[revTPSS] Au1 Cs5 O2 Te1 (No. 123), +0.75% uniaxial deformation along [001]: onset energy of strong light absorption (abs. coeff. 10/μm) = 2.801 eV, 589 nm reflectivity = 13.76 %, n(589 nm) = 2.178, extinction coefficient k at 589 nm = 0.053, n(193 nm) = 1.445, extinction coefficient k at 193 nm = 0.967
[HSE06 hybrid DFT] Ag3 La4 Ru1 (No. 25): computed E_gap = 0.00 eV
[r2SCAN meta-GGA] Ag1 Cu3 Pb2 Te6 (No. 1), +3% uniaxial deformation along [001]: unit-cell edge length a = 7.564 Å, b = 7.635 Å, lattice parameter c = 7.954 Å, density ρ = 6.559 g/cm^3, average nearest-neighbor distance = 2.648 Å, minimum first-shell distance around Te = 2.548 Å
[DFT (PBEsol)] InBi (P4/nmm), +4.5% biaxial strain in the (100) plane: average volume per atom = 30.5 Å³/atom [experiment: unstrained InBi (P4/nmm): volume 29.88 Å³/atom (diffraction)]